Relaxed structures from a DFT study of Au on Y's site in Y2O3 (Ia-3)

They can include metastable forms and reference structures, such as a clean host or a free molecule. Learned potentials proposed many of the starting structures, and made any amorphous part.

A periodic cell (AuO48Y31, charge -4), relaxed in r2SCAN with forces of up to 0.13 eV/Å left:
80
Lattice="0 0 -10.6087 0 10.6087 0 10.6087 0 0" pbc="T T T"
Y 7.939 2.271 -10.6
Y 2.643 2.944 -10.58
Y 5.278 5.291 -10.601
Y 7.933 7.606 -10.595
Y 5.311 10.579 -10.596
Y 0.128 0.044 -10.499
Y 2.673 8.32 -10.53
O 4.461 1.856 -10.287
O 6.803 3.913 -9.574
O 1.501 6.623 -9.59
O 9.069 9.214 -9.548
O 4.426 8.949 -9.363
O 9.51 1.491 -9.211
O 0.935 3.911 -9.22
O 6.372 6.756 -9.212
O 1.248 9.295 -9.168
O 6.713 0.978 -9.073
O 3.899 4.33 -9.109
O 9.208 6.317 -9.143
Au 2.31 0.897 -8.686
Y 5.228 2.584 -8.367
Y 10.573 7.903 -8.279
Y 2.273 5.281 -7.968
Y 7.595 5.277 -7.967
Y 8.309 10.585 -7.944
Y 0.092 2.566 -7.63
Y 5.246 8.003 -7.591
O 9.242 4.257 -6.799
O 3.899 6.307 -6.8
O 6.711 9.544 -6.794
O 6.367 3.833 -6.717
O 1.018 6.76 -6.666
O 9.548 9.068 -6.641
O 1.236 1.092 -6.483
O 4.455 1.665 -6.531
O 9.066 1.353 -6.335
O 1.514 3.923 -6.322
O 6.786 6.665 -6.335
O 3.99 9.064 -6.098
Y 5.286 0.006 -5.356
Y 2.68 2.236 -5.344
Y 7.938 2.982 -5.342
Y 0.004 5.258 -5.305
Y 5.272 5.261 -5.335
Y 2.658 7.602 -5.308
Y 7.928 8.274 -5.288
Y 10.577 10.592 -5.247
O 6.835 1.368 -4.257
O 3.799 3.913 -4.265
O 9.106 6.646 -4.261
O 1.47 9.192 -4.245
O 1.018 1.459 -3.851
O 9.543 3.785 -3.93
O 4.263 6.754 -3.917
O 6.368 9.099 -3.907
O 3.935 1.024 -3.779
O 6.672 4.25 -3.827
O 1.355 6.324 -3.798
O 9.218 9.493 -3.764
Y 5.303 2.623 -2.968
Y 0.009 7.942 -2.972
Y 8.281 5.282 -2.658
Y 3.003 5.291 -2.648
Y 2.302 10.596 -2.65
Y 7.635 10.592 -2.645
Y 10.603 2.623 -2.297
Y 5.288 7.951 -2.311
O 9.273 1.012 -1.462
O 6.48 1.467 -1.459
O 4.304 3.922 -1.468
O 1.357 4.265 -1.508
O 6.674 6.335 -1.502
O 3.93 9.547 -1.522
O 9.531 6.795 -1.389
O 1.054 9.124 -1.388
O 1.495 1.406 -1.146
O 9.082 3.916 -1.052
O 6.818 9.201 -1.076
O 3.796 6.685 -1.048
Y 10.607 5.303 -0.012

A periodic cell (AuO48Y31, charge -3, atomic moments summing to 0.8 μB), relaxed in r2SCAN:
80
Lattice="0 0 -10.6087 0 10.6087 0 10.6087 0 0" pbc="T T T"
Y 5.275 5.335 -10.596
Y 7.933 7.616 -10.6
Y 2.681 8.352 -10.582
Y 5.283 10.601 -10.576
O 3.987 1.536 -9.825
O 6.784 3.933 -9.593
O 1.5 6.683 -9.598
O 9.08 9.237 -9.591
O 4.452 8.933 -9.401
O 9.556 1.516 -9.272
O 1.02 3.832 -9.256
O 1.272 9.544 -9.332
O 6.37 6.768 -9.215
O 6.711 1.046 -9.127
O 3.899 4.299 -9.125
O 9.238 6.345 -9.129
Y 5.247 2.602 -8.339
Y 0.046 7.995 -8.302
Y 8.308 0.008 -7.98
Y 2.274 5.312 -7.967
Y 7.591 5.317 -7.965
Y 10.591 2.674 -7.637
Y 5.249 8.011 -7.593
Au 2.37 9.684 -7.344
O 1.281 1.24 -6.759
O 9.214 4.276 -6.794
O 3.893 6.305 -6.813
O 6.708 9.601 -6.836
O 6.37 3.855 -6.715
O 0.942 6.699 -6.698
O 9.519 9.1 -6.71
O 4.422 1.681 -6.555
O 9.077 1.379 -6.371
O 1.493 3.963 -6.342
O 6.781 6.699 -6.349
O 4.173 8.989 -5.891
Y 2.667 2.286 -5.38
Y 0.097 10.568 -5.412
Y 5.335 0.075 -5.345
Y 7.935 3.002 -5.334
Y 5.275 5.3 -5.333
Y 10.591 5.285 -5.304
Y 2.604 7.598 -5.333
Y 7.938 8.323 -5.319
O 3.79 3.934 -4.264
O 9.082 6.68 -4.264
O 6.827 1.413 -4.237
O 1.481 9.198 -4.206
O 1.042 1.472 -3.928
O 9.53 3.8 -3.929
O 4.266 6.753 -3.909
O 6.401 9.136 -3.911
O 3.929 1.06 -3.795
O 6.665 4.276 -3.824
O 1.346 6.335 -3.808
O 9.249 9.578 -3.845
Y 5.29 2.658 -2.999
Y 10.592 7.975 -3.008
Y 2.301 0.002 -2.672
Y 7.62 0.005 -2.672
Y 2.999 5.317 -2.666
Y 8.278 5.31 -2.66
Y 0.001 2.65 -2.338
Y 5.292 7.981 -2.338
O 9.22 1.078 -1.535
O 1.357 4.276 -1.527
O 6.664 6.35 -1.501
O 3.924 9.577 -1.533
O 6.368 1.502 -1.407
O 4.261 3.854 -1.402
O 9.541 6.806 -1.387
O 1.023 9.13 -1.428
O 1.472 1.4 -1.072
O 9.105 3.943 -1.055
O 3.795 6.695 -1.06
O 6.826 9.226 -1.082
Y 10.589 0.015 -0.05
Y 7.931 2.318 -0.021
Y 2.658 2.999 -0.013
Y 10.608 5.327 -0.015

A periodic cell (AuO48Y31, charge -1, atomic moments summing to 1 μB), relaxed in r2SCAN:
80
Lattice="0 0 -10.6087 0 10.6087 0 10.6087 0 0" pbc="T T T"
Y 5.307 0.009 -10.585
Y 5.291 5.322 -10.603
Y 7.947 7.616 -10.605
Y 2.656 8.328 -10.587
O 4.04 1.589 -9.902
O 6.788 3.932 -9.578
O 1.481 6.693 -9.569
O 9.123 9.232 -9.571
O 9.569 1.504 -9.241
O 1.022 3.828 -9.237
O 6.332 6.818 -9.227
O 4.213 9.168 -9.171
O 6.719 1.036 -9.112
O 3.906 4.302 -9.121
O 9.217 6.343 -9.113
O 1.335 9.553 -9.124
Y 5.266 2.615 -8.36
Y 10.604 7.949 -8.289
Au 2.812 0.001 -7.96
Y 8.318 0 -7.959
Y 2.292 5.304 -7.959
Y 7.583 5.305 -7.959
Y 10.604 2.66 -7.629
Y 5.267 7.994 -7.557
O 1.334 1.057 -6.794
O 9.217 4.266 -6.805
O 3.906 6.308 -6.797
O 6.72 9.573 -6.806
O 4.212 1.44 -6.748
O 6.331 3.791 -6.69
O 1.022 6.781 -6.68
O 9.569 9.105 -6.676
O 9.123 1.377 -6.347
O 1.481 3.917 -6.348
O 6.788 6.677 -6.34
O 4.04 9.02 -6.016
Y 2.655 2.281 -5.331
Y 7.947 2.992 -5.313
Y 5.291 5.287 -5.315
Y 10.601 5.298 -5.302
Y 2.658 7.583 -5.282
Y 7.951 8.298 -5.301
Y 0.009 10.583 -5.308
Y 5.308 10.6 -5.333
O 6.813 1.388 -4.254
O 3.802 3.905 -4.28
O 9.111 6.679 -4.257
O 1.484 9.219 -4.242
O 1.046 1.487 -3.941
O 9.555 3.808 -3.933
O 4.268 6.747 -3.896
O 6.382 9.117 -3.913
O 3.93 1.053 -3.821
O 6.679 4.26 -3.815
O 1.356 6.333 -3.792
O 9.241 9.56 -3.812
Y 5.308 2.648 -2.992
Y 10.607 7.956 -2.987
Y 2.32 0 -2.655
Y 7.616 0 -2.655
Y 3.003 5.304 -2.655
Y 8.292 5.304 -2.654
Y 10.607 2.653 -2.322
Y 5.308 7.961 -2.317
O 9.241 1.048 -1.497
O 1.356 4.276 -1.517
O 6.679 6.349 -1.494
O 3.929 9.556 -1.488
O 6.383 1.492 -1.396
O 4.268 3.862 -1.413
O 9.555 6.801 -1.375
O 1.046 9.123 -1.368
O 1.484 1.39 -1.068
O 9.111 3.929 -1.052
O 6.813 9.221 -1.055
O 3.801 6.704 -1.029
Y 0.009 0.026 -0.001
Y 7.951 2.311 -0.007
Y 2.658 3.026 -0.027
Y 10.601 5.31 -0.006

A periodic cell (AuO96Y63, charge -4), relaxed in r2SCAN:
160
Lattice="-10.6087 -10.6087 0 -10.6087 0 -10.6087 0 -10.6087 -10.6087" pbc="T T T"
Y -21.089 -21.16 -21.117
O -12.146 -11.979 -20.161
O -14.868 -14.399 -19.844
O -17.309 -16.852 -19.724
Au -18.901 -20.306 -19.309
Y -13.624 -15.925 -18.584
Y -12.923 -10.613 -18.559
Y -15.917 -13.267 -18.219
Y -10.511 -8.015 -18.245
O -17.302 -14.85 -17.4
O -14.556 -11.658 -17.407
O -14.841 -17.36 -17.327
O -11.686 -12.124 -17.264
O -16.743 -19.524 -17.116
O -9.373 -9.477 -17.083
O -14.437 -14.531 -16.959
O -19.681 -17.255 -16.936
O -12.157 -9.249 -16.95
Y -7.922 -8.35 -15.951
Y -13.288 -18.218 -15.94
Y -15.939 -15.948 -15.943
Y -18.563 -13.61 -15.912
Y -13.28 -12.929 -15.908
Y -10.635 -10.608 -15.861
Y -10.592 -5.325 -15.915
O -12.118 -14.554 -14.881
O -14.421 -9.237 -14.911
O -14.366 -19.824 -14.822
O -17.404 -17.284 -14.834
O -9.134 -12.011 -14.834
O -11.681 -17.406 -14.556
O -16.95 -14.422 -14.542
O -14.896 -12.104 -14.547
O -11.636 -6.809 -14.522
O -14.548 -16.95 -14.438
O -19.826 -14.863 -14.406
O -9.258 -14.882 -14.422
O -12.012 -11.714 -14.384
O -6.67 -9.585 -14.373
O -9.564 -9.148 -14.412
Y -15.915 -18.581 -13.613
Y -10.614 -13.277 -13.602
Y -18.207 -15.918 -13.254
Y -12.937 -15.916 -13.268
Y -13.594 -10.617 -13.271
Y -8.3 -10.615 -13.256
Y -12.906 -5.308 -13.261
Y -2.971 -10.604 -13.248
Y -10.618 -18.561 -12.936
Y -15.927 -13.259 -12.907
Y -5.292 -13.253 -12.929
Y -10.596 -7.972 -12.89
O -17.286 -11.657 -12.15
O -11.977 -20.158 -12.083
O -9.255 -16.925 -12.125
O -14.548 -14.886 -12.094
O -6.671 -11.65 -12.089
O -11.945 -9.594 -12.099
O -14.717 -9.116 -12.088
O -9.214 -6.361 -12.096
O -11.693 -14.404 -11.999
O -20.155 -12.062 -12.014
O -9.566 -12.122 -11.973
O -4.266 -9.12 -11.974
O -6.328 -6.81 -11.971
O -11.631 -3.815 -11.988
O -12.123 -17.281 -11.666
O -17.406 -14.555 -11.66
O -6.797 -14.499 -11.651
O -14.384 -12.002 -11.697
O -3.814 -11.982 -11.64
O -9.092 -9.246 -11.597
O -12.104 -6.689 -11.65
Y -7.965 -18.258 -10.59
Y -10.611 -15.892 -10.626
Y -13.281 -13.604 -10.6
Y -7.946 -12.907 -10.607
Y -15.912 -10.62 -10.6
Y -10.605 -10.613 -10.605
Y -5.296 -10.611 -10.61
Y -13.283 -8.313 -10.605
Y -2.641 -8.308 -10.604
Y -7.942 -7.617 -10.604
Y -10.598 -5.317 -10.607
Y -5.309 -5.287 -10.583
Y -13.25 -2.986 -10.609
Y -18.544 -12.895 -10.537
O -16.734 -8.711 -10.314
O -9.127 -14.487 -9.578
O -12.094 -11.994 -9.565
O -6.79 -9.234 -9.562
O -14.399 -6.668 -9.581
O -3.81 -6.692 -9.56
O -9.087 -4.021 -9.577
O -16.78 -12.271 -9.385
O -9.655 -17.262 -9.22
O -14.831 -14.467 -9.211
O -6.344 -12.096 -9.222
O -11.63 -9.118 -9.233
O -1.109 -9.103 -9.211
O -9.562 -6.834 -9.231
O -12 -4.297 -9.152
O -9.359 -1.311 -9.185
O -11.985 -14.85 -9.111
O -9.223 -11.64 -9.102
O -14.477 -9.607 -9.087
O -3.945 -9.576 -9.108
O -6.678 -6.368 -9.107
Y -15.992 -8.007 -8.365
Y -10.605 -13.259 -8.303
Y -5.29 -7.958 -8.303
Y -10.64 -2.694 -8.281
Y -8.325 -15.908 -7.973
Y -12.898 -10.612 -7.952
Y -7.603 -10.607 -7.958
Y -8.298 -5.318 -7.951
Y -2.981 -5.303 -7.947
Y -10.609 -7.962 -7.612
Y -5.345 -2.584 -7.601
O -14.477 -11.652 -6.792
O -9.224 -9.572 -6.815
O -11.979 -6.344 -6.82
O -1.361 -6.341 -6.78
O -6.683 -4.303 -6.811
O -9.576 -14.402 -6.673
O -11.626 -12.108 -6.673
O -6.346 -9.115 -6.693
O -4.257 -6.802 -6.688
O -9.568 -3.849 -6.678
O -6.807 -11.982 -6.347
O -12.092 -9.226 -6.345
O -9.127 -6.702 -6.345
O -3.791 -3.933 -6.331
O -6.593 -1.538 -6.096
Y -15.92 -10.591 -5.355
Y -13.258 -12.917 -5.296
Y -10.6 -10.609 -5.307
Y -5.3 -10.6 -5.302
Y -7.948 -8.3 -5.307
Y -2.636 -7.614 -5.319
Y -10.611 -5.313 -5.306
Y -5.3 -5.297 -5.308
Y -7.941 -2.985 -5.312
O -9.107 -11.984 -4.284
O -6.8 -6.683 -4.301
O -1.477 -3.929 -4.251
O -9.579 -9.097 -3.978
O -6.339 -3.833 -3.911
O -4.199 -1.496 -3.896
O -11.959 -11.643 -3.806
O -6.676 -9.55 -3.824
O -3.912 -6.35 -3.813
Y -10.587 -13.244 -2.98
Y -5.295 -7.954 -2.962
Y -8.294 -10.601 -2.654
Y -7.61 -5.294 -2.659
O -6.312 -6.658 -1.49
O -3.909 -4.244 -1.51
O -9.126 -9.176 -1.195
Y -5.314 -5.326 -0.017

A periodic cell (AuO96Y63, charge -3, atomic moments summing to 0.8 μB), relaxed in r2SCAN:
160
Lattice="-10.6087 -10.6087 0 -10.6087 0 -10.6087 0 -10.6087 -10.6087" pbc="T T T"
O -12.132 -11.98 -20.183
O -14.864 -14.414 -19.841
O -17.291 -16.913 -19.718
Y -13.598 -15.918 -18.574
Y -12.916 -10.607 -18.569
Y -15.902 -13.262 -18.22
Y -10.614 -7.936 -18.232
O -17.289 -14.854 -17.41
O -14.548 -11.644 -17.412
O -14.832 -17.362 -17.313
O -11.703 -12.123 -17.311
O -9.321 -9.363 -17.343
O -16.781 -19.54 -17.144
O -14.42 -14.525 -16.961
O -12.127 -9.244 -16.965
O -19.699 -17.225 -16.948
Y -10.503 -10.658 -16.005
Y -7.93 -8.322 -15.976
Y -13.276 -18.215 -15.926
Y -21.203 -15.909 -15.915
Y -15.917 -15.93 -15.934
Y -18.552 -13.601 -15.912
Y -13.255 -12.913 -15.914
Y -15.904 -10.607 -15.909
O -17.407 -17.274 -14.856
O -12.119 -14.547 -14.859
O -14.422 -9.231 -14.881
O -14.369 -19.813 -14.819
O -9.123 -12.036 -14.781
O -11.684 -17.42 -14.525
O -16.939 -14.409 -14.542
O -14.873 -12.099 -14.544
O -9.548 -9.156 -14.519
O -11.633 -6.798 -14.535
O -14.542 -16.94 -14.427
O -19.826 -14.86 -14.42
O -9.255 -14.898 -14.404
O -11.975 -11.661 -14.442
O -6.666 -9.559 -14.384
Y -15.921 -18.561 -13.608
Y -10.621 -13.26 -13.595
Y -18.207 -15.907 -13.263
Y -12.933 -15.91 -13.253
Y -13.58 -10.613 -13.271
Y -8.288 -10.619 -13.278
Y -2.99 -10.608 -13.255
Y -12.904 -5.305 -13.264
Y -10.611 -18.555 -12.916
Y -5.298 -13.258 -12.945
Y -15.91 -13.247 -12.904
Y -10.583 -7.974 -12.935
O -12.004 -20.14 -12.121
O -9.245 -16.942 -12.111
O -14.542 -14.879 -12.083
O -6.674 -11.661 -12.095
O -17.282 -11.64 -12.138
O -11.957 -9.572 -12.108
O -9.217 -6.355 -12.11
O -11.67 -14.421 -11.973
O -20.171 -12.081 -12.047
O -9.567 -12.118 -11.959
O -14.811 -9.112 -12.014
O -4.275 -9.113 -11.975
O -6.333 -6.792 -11.977
O -11.639 -3.808 -11.996
O -17.407 -14.537 -11.67
O -14.366 -11.999 -11.694
O -12.084 -6.684 -11.662
O -12.11 -17.28 -11.644
O -6.793 -14.53 -11.64
O -3.811 -11.987 -11.633
O -9.097 -9.238 -11.643
Y -7.938 -18.229 -10.603
Y -10.605 -15.911 -10.608
Y -13.277 -13.606 -10.589
Y -18.525 -12.875 -10.565
Y -7.946 -12.918 -10.611
Y -15.917 -10.619 -10.56
Y -10.596 -10.61 -10.614
Y -5.3 -10.614 -10.613
Y -13.255 -8.304 -10.613
Y -2.661 -8.293 -10.609
Y -7.949 -7.611 -10.615
Y -15.908 -5.311 -10.607
Y -10.593 -5.293 -10.611
Y -5.32 -5.273 -10.581
Y -13.246 -2.998 -10.603
O -17.207 -9.073 -9.813
O -9.117 -14.522 -9.57
O -12.086 -11.993 -9.567
O -6.798 -9.234 -9.565
O -14.402 -6.676 -9.585
O -3.818 -6.687 -9.562
O -9.088 -3.946 -9.579
O -16.744 -12.298 -9.4
O -9.329 -1.082 -9.321
O -9.567 -17.38 -9.234
O -14.829 -14.464 -9.198
O -6.343 -12.102 -9.225
O -11.621 -9.116 -9.238
O -1.063 -9.102 -9.247
O -9.566 -6.811 -9.238
O -11.972 -14.875 -9.098
O -9.219 -11.648 -9.109
O -14.479 -9.57 -9.114
O -3.936 -9.565 -9.115
O -6.687 -6.362 -9.115
O -11.972 -4.266 -9.129
Y -10.601 -13.259 -8.302
Y -15.951 -8.018 -8.321
Y -5.301 -7.952 -8.301
Y -10.552 -2.626 -8.283
Y -8.297 -15.905 -7.962
Y -12.893 -10.608 -7.962
Y -7.604 -10.61 -7.956
Y -8.317 -5.31 -7.949
Y -3.003 -5.297 -7.942
Y -10.603 -7.961 -7.612
Y -5.351 -2.606 -7.584
Au -8.227 -0.925 -7.333
O -14.477 -11.633 -6.816
O -9.223 -9.577 -6.802
O -11.98 -6.362 -6.804
O -1.381 -6.327 -6.772
O -6.696 -4.329 -6.797
O -9.559 -14.395 -6.68
O -11.625 -12.102 -6.678
O -6.344 -9.117 -6.687
O -4.256 -6.809 -6.678
O -9.646 -3.936 -6.689
O -6.792 -11.983 -6.349
O -12.093 -9.227 -6.347
O -9.119 -6.72 -6.339
O -3.805 -3.929 -6.33
O -6.412 -1.643 -5.867
Y -13.267 -12.907 -5.307
Y -10.604 -10.606 -5.302
Y -15.874 -10.543 -5.334
Y -7.947 -8.307 -5.301
Y -2.636 -7.623 -5.307
Y -10.618 -5.333 -5.29
Y -5.309 -5.295 -5.299
Y -7.997 -3.016 -5.321
O -9.098 -11.974 -4.284
O -6.794 -6.699 -4.264
O -1.487 -3.922 -4.263
O -9.566 -9.102 -3.934
O -6.339 -3.872 -3.886
O -4.181 -1.488 -3.887
O -11.96 -11.639 -3.807
O -6.676 -9.565 -3.816
O -3.913 -6.359 -3.804
Y -10.593 -13.252 -3.004
Y -5.293 -7.964 -2.983
Y -7.606 -5.307 -2.651
Y -8.297 -10.602 -2.641
O -3.917 -4.256 -1.502
O -6.339 -6.768 -1.398
O -9.135 -9.209 -1.066
Y -10.621 -10.601 -0.028

A periodic cell (AuO48Y31, charge -3, net moment 1 μB), relaxed in HSE06 with forces of up to 0.13 eV/Å left:
80
Lattice="0 0 -10.6087 0 10.6087 0 10.6087 0 0" pbc="T T T"
Y 5.278 5.334 -10.595
Y 7.937 7.615 -10.6
Y 2.681 8.346 -10.582
Y 5.281 10.6 -10.578
O 4.004 1.553 -9.839
O 6.784 3.931 -9.593
O 1.49 6.68 -9.595
O 9.078 9.235 -9.586
O 4.449 8.932 -9.401
O 9.553 1.508 -9.265
O 1.025 3.832 -9.254
O 1.264 9.523 -9.335
O 6.378 6.759 -9.217
O 6.709 1.05 -9.133
O 3.897 4.3 -9.129
O 9.234 6.337 -9.139
Y 5.247 2.605 -8.337
Y 0.032 7.986 -8.301
Y 8.296 0.005 -7.981
Y 2.273 5.315 -7.965
Y 7.592 5.314 -7.964
Y 10.591 2.672 -7.63
Y 5.254 8.008 -7.595
Au 2.366 9.71 -7.356
O 9.214 4.272 -6.787
O 3.892 6.306 -6.808
O 6.705 9.601 -6.831
O 1.264 1.24 -6.728
O 6.378 3.858 -6.708
O 0.95 6.704 -6.701
O 9.516 9.111 -6.712
O 4.417 1.686 -6.554
O 9.072 1.378 -6.377
O 6.782 6.698 -6.352
O 1.492 3.963 -6.346
O 4.165 8.989 -5.909
Y 2.669 2.292 -5.375
Y 0.074 10.57 -5.39
Y 5.323 0.073 -5.349
Y 7.939 2.999 -5.33
Y 5.28 5.306 -5.33
Y 10.599 5.294 -5.312
Y 2.608 7.604 -5.332
Y 7.937 8.324 -5.325
O 3.802 3.936 -4.261
O 9.088 6.684 -4.263
O 6.822 1.41 -4.237
O 1.477 9.202 -4.207
O 1.042 1.47 -3.924
O 9.535 3.812 -3.93
O 4.267 6.752 -3.904
O 6.406 9.14 -3.911
O 3.926 1.062 -3.796
O 6.672 4.272 -3.825
O 1.352 6.34 -3.813
O 9.238 9.564 -3.838
Y 5.289 2.653 -3.003
Y 10.598 7.975 -3.012
Y 2.3 0.003 -2.672
Y 7.618 0.007 -2.67
Y 3.001 5.315 -2.669
Y 8.283 5.314 -2.662
Y 0 2.65 -2.338
Y 5.297 7.982 -2.335
O 9.221 1.077 -1.526
O 1.358 4.273 -1.526
O 6.67 6.352 -1.496
O 3.92 9.571 -1.531
O 6.375 1.503 -1.409
O 4.265 3.86 -1.408
O 9.542 6.803 -1.391
O 1.025 9.133 -1.432
O 1.464 1.4 -1.072
O 9.105 3.94 -1.062
O 3.803 6.692 -1.067
O 6.828 9.223 -1.083
Y 10.591 0.006 -0.043
Y 7.933 2.316 -0.017
Y 2.664 3.002 -0.02
Y 10.606 5.321 -0.018

A periodic cell (AuO48Y31, charge -4), relaxed in HSE06 with forces of up to 0.12 eV/Å left:
80
Lattice="0 0 -10.6087 0 10.6087 0 10.6087 0 0" pbc="T T T"
Y 7.937 2.268 -10.598
Y 2.646 2.938 -10.575
Y 5.282 5.282 -10.606
Y 7.94 7.607 -10.597
Y 5.305 10.574 -10.594
Y 0.115 0.042 -10.508
Y 2.671 8.32 -10.536
O 4.46 1.853 -10.285
O 6.806 3.913 -9.57
O 1.5 6.624 -9.584
O 9.066 9.215 -9.545
O 4.42 8.942 -9.365
O 9.506 1.482 -9.209
O 0.939 3.911 -9.217
O 6.378 6.748 -9.22
O 1.235 9.291 -9.186
O 6.71 0.978 -9.08
O 3.898 4.329 -9.117
O 9.208 6.316 -9.15
Au 2.299 0.887 -8.675
Y 5.227 2.584 -8.365
Y 10.567 7.904 -8.288
Y 2.272 5.274 -7.969
Y 7.593 5.282 -7.962
Y 8.296 10.585 -7.946
Y 0.085 2.573 -7.633
Y 5.253 8.003 -7.594
O 9.238 4.259 -6.789
O 3.898 6.31 -6.799
O 6.71 9.542 -6.784
O 6.374 3.842 -6.717
O 1.024 6.763 -6.671
O 9.547 9.079 -6.647
O 1.223 1.109 -6.477
O 4.455 1.661 -6.528
O 9.061 1.355 -6.342
O 1.5 3.927 -6.325
O 6.782 6.667 -6.33
O 4.01 9.044 -6.079
Y 5.288 0.01 -5.352
Y 2.681 2.243 -5.351
Y 7.936 2.983 -5.342
Y 0.001 5.267 -5.306
Y 5.271 5.257 -5.336
Y 2.664 7.596 -5.3
Y 7.932 8.275 -5.294
Y 10.577 10.602 -5.25
O 6.838 1.371 -4.253
O 3.803 3.915 -4.262
O 9.105 6.649 -4.255
O 1.466 9.192 -4.243
O 9.544 3.791 -3.929
O 4.27 6.752 -3.91
O 6.378 9.097 -3.905
O 3.928 1.027 -3.781
O 1.021 1.459 -3.849
O 6.677 4.252 -3.828
O 1.357 6.327 -3.797
O 9.218 9.495 -3.772
Y 5.305 2.623 -2.977
Y 0.006 7.943 -2.976
Y 8.287 5.28 -2.654
Y 3.01 5.29 -2.647
Y 2.296 10.6 -2.645
Y 7.633 10.593 -2.645
Y 0 2.622 -2.295
Y 5.292 7.957 -2.305
O 9.267 1.021 -1.466
O 6.481 1.465 -1.462
O 4.305 3.92 -1.473
O 1.365 4.261 -1.503
O 6.681 6.339 -1.498
O 3.927 9.546 -1.523
O 9.537 6.788 -1.388
O 1.051 9.126 -1.393
O 1.489 1.405 -1.141
O 9.088 3.912 -1.054
O 3.807 6.685 -1.051
O 6.82 9.202 -1.076
Y 0.005 5.295 -0.006

A periodic cell (AuO48Y31, charge -3, net moment 1 μB), relaxed in DD-RSH-CAM with forces of up to 0.10 eV/Å left:
80
Lattice="0 0 -10.6087 0 10.6087 0 10.6087 0 0" pbc="T T T"
Y 5.287 5.326 -10.603
Y 7.939 7.605 -10.607
Y 2.677 8.337 -10.586
Y 5.279 10.598 -10.579
O 4.031 1.577 -9.864
O 6.782 3.922 -9.59
O 1.483 6.673 -9.587
O 9.072 9.225 -9.577
O 4.445 8.928 -9.405
O 1.243 9.484 -9.362
O 9.55 1.498 -9.26
O 1.03 3.833 -9.245
O 6.385 6.749 -9.22
O 6.712 1.043 -9.136
O 3.899 4.302 -9.137
O 9.231 6.341 -9.144
Y 5.253 2.604 -8.342
Y 0.032 7.984 -8.303
Y 8.303 0.007 -7.975
Y 2.275 5.314 -7.966
Y 7.588 5.31 -7.968
Y 10.584 2.672 -7.621
Y 5.257 8.006 -7.598
Au 2.352 9.752 -7.375
O 9.214 4.274 -6.779
O 3.89 6.309 -6.8
O 6.711 9.595 -6.823
O 1.241 1.262 -6.693
O 6.381 3.872 -6.711
O 0.957 6.697 -6.702
O 9.511 9.113 -6.707
O 4.418 1.694 -6.549
O 9.065 1.387 -6.374
O 1.487 3.965 -6.352
O 6.779 6.704 -6.359
O 4.169 8.989 -5.932
Y 2.664 2.292 -5.368
Y 0.065 10.584 -5.384
Y 5.317 0.069 -5.348
Y 7.936 3.012 -5.329
Y 5.284 5.308 -5.327
Y 10.601 5.292 -5.308
Y 2.616 7.616 -5.34
Y 7.933 8.328 -5.314
O 3.812 3.936 -4.259
O 9.098 6.686 -4.261
O 6.817 1.413 -4.236
O 1.469 9.206 -4.21
O 1.04 1.467 -3.904
O 9.537 3.811 -3.923
O 4.266 6.751 -3.905
O 6.402 9.143 -3.904
O 3.921 1.067 -3.799
O 6.679 4.273 -3.83
O 1.364 6.35 -3.825
O 9.236 9.564 -3.845
Y 5.295 2.656 -3.009
Y 10.597 7.975 -3.017
Y 2.293 0.006 -2.669
Y 7.609 0.002 -2.669
Y 3.011 5.317 -2.672
Y 8.295 5.31 -2.661
Y 0.002 2.648 -2.319
Y 5.297 7.976 -2.327
O 9.215 1.075 -1.524
O 1.366 4.273 -1.518
O 6.679 6.352 -1.495
O 3.913 9.564 -1.526
O 6.38 1.492 -1.417
O 4.263 3.865 -1.417
O 9.548 6.79 -1.392
O 1.025 9.14 -1.446
O 1.461 1.401 -1.063
O 9.113 3.933 -1.06
O 3.812 6.689 -1.07
O 6.817 9.216 -1.084
Y 10.586 -0.001 -0.044
Y 7.931 2.303 -0.018
Y 2.67 3.011 -0.021
Y -0.001 5.314 -0.01

A periodic cell (AuO48Y31, charge -4), relaxed in DD-RSH-CAM with forces of up to 0.10 eV/Å left:
80
Lattice="0 0 -10.6087 0 10.6087 0 10.6087 0 0" pbc="T T T"
Y 7.935 2.265 -10.606
Y 2.647 2.929 -10.571
Y 5.285 5.281 -10.606
Y 7.936 7.593 -10.6
Y 5.302 10.574 -10.595
Y 0.104 0.034 -10.514
Y 2.669 8.314 -10.542
O 4.449 1.842 -10.265
O 6.8 3.905 -9.565
O 1.493 6.621 -9.583
O 9.056 9.205 -9.542
O 4.423 8.931 -9.369
O 9.501 1.479 -9.213
O 0.941 3.921 -9.214
O 9.208 6.32 -9.156
O 6.383 6.738 -9.215
O 1.213 9.273 -9.227
O 6.716 0.98 -9.09
O 3.893 4.32 -9.125
Au 2.286 0.868 -8.653
Y 5.234 2.582 -8.364
Y 10.568 7.906 -8.295
Y 2.272 5.281 -7.971
Y 7.59 5.281 -7.965
Y 8.303 10.587 -7.948
Y 0.076 2.581 -7.63
Y 5.251 8.001 -7.585
O 9.232 4.263 -6.782
O 3.898 6.304 -6.789
O 6.712 9.546 -6.784
O 6.38 3.855 -6.714
O 1.028 6.76 -6.676
O 9.54 9.085 -6.652
O 1.2 1.146 -6.455
O 4.461 1.668 -6.517
O 9.053 1.363 -6.348
O 1.497 3.932 -6.335
O 6.786 6.677 -6.338
O 4.034 9.024 -6.056
Y 5.287 0.008 -5.348
Y 2.679 2.25 -5.347
Y 7.941 2.994 -5.337
Y 0.004 5.269 -5.312
Y 5.286 5.271 -5.33
Y 2.67 7.59 -5.3
Y 7.928 8.288 -5.29
Y 10.572 10.607 -5.252
O 6.828 1.379 -4.25
O 3.818 3.918 -4.26
O 9.115 6.657 -4.257
O 1.461 9.192 -4.252
O 9.55 3.802 -3.926
O 4.265 6.742 -3.904
O 6.383 9.106 -3.895
O 3.924 1.037 -3.786
O 1.02 1.449 -3.836
O 6.685 4.249 -3.83
O 1.365 6.328 -3.807
O 9.215 9.498 -3.775
Y 5.307 2.627 -2.98
Y 0.011 7.946 -2.99
Y 8.299 5.285 -2.658
Y 2.295 10.595 -2.651
Y 3.018 5.288 -2.644
Y 7.626 10.595 -2.647
Y 0 2.622 -2.29
Y 5.295 7.95 -2.303
O 9.262 1.025 -1.461
O 6.477 1.458 -1.463
O 4.307 3.921 -1.472
O 1.374 4.252 -1.492
O 6.687 6.335 -1.494
O 3.926 9.54 -1.519
O 9.54 6.787 -1.397
O 1.053 9.133 -1.409
O 1.482 1.398 -1.141
O 9.096 3.911 -1.057
O 3.818 6.682 -1.054
O 6.813 9.197 -1.079
Y 0.007 5.297 -0.009
